* MgScHf [I4mm]: HSE06 formation energy from the elements -0.02 eV per atom
* monoclinic intermetallic CuAg<sub>3</sub>In<sub>2</sub> [P2/m, #10]: SOGGA11 formation energy from the elements 0.00 eV per atom
* orthorhombic intermetallic Ru<sub>2</sub>IrNi [Pmm2, #25]: PBEsol (remark: without LO-TO splitting) highest phonon wavenumber at q = 0 (without LO–TO splitting) 238 cm^-1
* rhombohedral zirconium mercury sulfide (ZrHgS<sub>2</sub>) [R-3m, #166]: PBEsol elastic tensor component C<sub>44</sub> 5.09 GPa, ν (Hill average) 0.228
* orthorhombic Pb<sub>4</sub>GeTe<sub>5</sub> [Immm, #71]: PET-OMat-S (machine-learned potential) G<sub>VRH</sub> 19.45 GPa, Young's modulus E in the Hill approximation 50.05 GPa, ν (Hill average) 0.287, v<sub>L</sub> (polycrystal) 2.934 km s⁻¹, polycrystalline shear wave velocity 1.605 km s⁻¹, Debye temperature Θ<sub>D</sub> from the average sound velocity 164.7 K
* rhombohedral CdAl<sub>4</sub>P<sub>4</sub>Te [R3m, #160]: MACE-MPA-0 (machine-learned potential) cell volume per atom 23.0 Å³ per atom
* rhombohedral gallium sulfide (GaS) [R-3m, #166]: rev-vdW-DF2 (remark: without LO-TO splitting) highest phonon wavenumber at q = 0 (without LO–TO splitting) 354 cm^-1 [measured: GaS (3R rhombohedral R-3m): highest zone-centre phonon 362 cm⁻¹ (film, Raman)]
* Li3Sb [Fm-3m], +3% biaxial strain in the (001) plane, other dimensions held: evGW0@PBEsol theoretical lowest direct bandgap 2.822 eV [measured: Li3Sb (Fm-3m): smallest direct gap 3.1 eV (film, optical)]
* hexagonal platinum aluminum silicide (PtAl<sub>6</sub>Si<sub>2</sub>) [P-62m, #189]: MACE-MPA-0 (machine-learned potential) formation energy from the elements -0.25 eV per atom
* rhombohedral gallium aluminum nitride (GaAl<sub>4</sub>N<sub>5</sub>) [R3m, #160]: PET-OMat-S (machine-learned potential) bulk modulus B 186 GPa
* SiGe3S8 [P1]: HSE06+D3(BJ) cell volume per atom 22.9 Å³ per atom
* tetragonal intermetallic AgCu<sub>5</sub> [P4/mmm, #123]: MACE-MPA-0 (machine-learned potential) elastic tensor component C<sub>44</sub> 69.34 GPa, ν (Hill average) 0.345, v<sub>L</sub> (polycrystal) 4.404 km s⁻¹, polycrystalline shear wave velocity 2.140 km s⁻¹, Debye temperature Θ<sub>D</sub> from the average sound velocity 303.9 K
* Ca2Ag2Al [Immm]: HSE12s lowest optical phonon frequency at Γ (imaginary shown as negative) 83.66 cm^-1
* orthorhombic intermetallic NbRuIrCo [Pmmm, #47], (001) plane strained biaxially by +1.6%: PBEsol+SOC D(E) averaged from about 0.2 eV below to about 0.2 eV above E<sub>F</sub> 0.857 states/eV per atom, ⟨v<sub>F</sub>⟩ 3.968 10⁵ m/s
* orthorhombic Mg<sub>2</sub>HgSTe<sub>2</sub> [Imm2, #44]: MS2 cell volume per atom 30.3 Å³ per atom
* tetragonal tantalum tungsten oxide (TaWO<sub>4</sub>) [P-42<sub>1</sub>m, #113]: r²SCAN formation energy from the elements -2.43 eV per atom
* tetragonal intermetallic ZrTa<sub>7</sub> [P4/mmm, #123]: HISS theoretical electronic band gap 0.00 eV
* TiMo4 [R-3m]: r2SCAN-L D(E) averaged from about 0.2 eV below to about 0.2 eV above E<sub>F</sub> 0.539 states/eV per atom
* orthorhombic ZrGeO<sub>4</sub> [Cmmm, #65], (001) plane strained biaxially by -1.5%: r²SCAN cell volume per atom 10.9 Å³ per atom [measured: unstrained ZrGeO4 (I41/a): volume 10.41 Å³/atom (diffraction)]
* rhombohedral BaLaNO [R3m, #160]: HSE06 theoretical lowest direct bandgap 1.930 eV
* trigonal KGaPH [P3m1, #156]: PET-MAD-S 1.6 (machine-learned potential) cell volume per atom 19.8 Å³ per atom
* rock-salt ZnO [Fm-3m], -0.75% uniaxial strain along [001]: r²SCAN density 6.913 g/cm3, average nearest-neighbor distance ⟨d<sub>NN</sub>⟩ 2.123 angstrom, distance from zinc to the closest atom in its first coordination shell 2.123 angstrom, maximum first-shell bond length around zinc 2.146 angstrom, ⟨ε<sub>⊥</sub>⟩ 0.293 % [measured: unstrained ZnO (rock salt, Fm-3m): density 6.91 g/cm³]
* cubic chromium sulfide (CrS<sub>2</sub>) [Pa-3, #205]: PBEsol net magnetization 0.68 Bohr magnetons per atom
* tetragonal Al<sub>2</sub>CO [P-4m2, #115]: r²SCAN (remark: without LO-TO splitting) highest phonon wavenumber at q = 0 (without LO–TO splitting) 817 cm^-1